Computed values

Formula; Symmetry; Case; Method; Theoretical Eg [eV]; measured
monoclinic GeSi2O6; C2, no. 5; (001) plane strained biaxially by +2.4%, remaining dimensions unchanged; DFT-PBEsol; 4.35; -
monoclinic ordered Ga0.25Al0.75N; Pm, no. 6; -; GW (G0W0@PBE); 5.03; Ga0.25Al0.75N (alloy, wurtzite, P63mc): band gap = 5.25 eV (film, 300 K, deep-UV photoluminescence)
hexagonal Cu2OSe; P-6m2, no. 187; -; hybrid DFT (HSE06); 0.00; -
tetragonal HgLiH2; P4/mmm, no. 123; 10 GPa; MS2; 0.00; -